First-principles data

rhombohedral O$_5$SnZn$_4$ (R3m) by MACE-MPA-0 (machine-learned potential) => atomic volume 13.5 A^3/atom
trigonal AlGaInSb$_3$ (P3m1) by DFT-PBEsol => atomic volume 30.7 A^3/atom
tetragonal Au$_6$PdPt (P4/mmm), +1.2% biaxial strain in the (001) plane by MACE-MPA-0 (machine-learned potential) => atomic volume 17.5 A^3/atom
trigonal C$_2$GeSi$_3$ (P3m1) by DFT-PBEsol => atomic volume 13.0 A^3/atom
monoclinic CN$_5$Nb$_2$Zr$_4$ (Pm) by DFT-PBEsol => atomic volume 11.5 A^3/atom
InAg7O4 (P2/m) by DFT-PBE => atomic volume 19.2 A^3/atom
trigonal Hf$_2$MoN$_3$ (P$\bar{3}$m1), +2.4% biaxial strain in the (0001) plane by DFT-PBE => atomic volume 11.4 A^3/atom
trigonal Hg$_2$SeTe (P3m1), at 8 GPa by Stillinger-Weber (force field) => atomic volume 26.7 A^3/atom
trigonal Ba$_3$O$_9$SrTa$_2$ (P$\bar{3}$m1) by SevenNet-l3i5 (machine-learned potential) => atomic volume 16.1 A^3/atom [lab value: Ba3O9SrTa2 (P63/mmc): volume = 16.34 Å³/atom (diffraction)]
TaNb2WC2 (P3m1), P3m1 order with 30% unlike pairs by DFT-PBE => atomic volume 13.7 A^3/atom
antifluorite magnesium stannide (Fm$\bar{3}$m), at 4 GPa by SevenNet-l3i5 (machine-learned potential) => atomic volume 24.3 A^3/atom [lab value: Mg2Sn (Fm-3m) at ambient pressure: volume = 25.73 Å³/atom (diffraction)]
trigonal AgCl$_2$Cu (P3m1), +3.6% biaxial strain in the (0001) plane by MACE-MPA-0+D3(BJ) (machine-learned potential) => atomic volume 22.7 A^3/atom
rhombohedral CdGe$_2$MgO$_6$ (R3), at 6 GPa by rSCAN => atomic volume 10.2 A^3/atom
monoclinic Mn$_2$O$_4$Y (C2/c) by DFT-PBE (remark: not the ground state) => atomic volume 13.2 A^3/atom
HfSn3O8 (P-4m2) by DFT-PBEsol => atomic volume 11.3 A^3/atom
4H-silicon carbide, +1.6% uniaxial strain along [1-100] by PBE+D3 => atomic volume 10.5 A^3/atom [lab value: unstrained SiC (24-layer polytype, R3m): volume = 10.37 Å³/atom (diffraction)]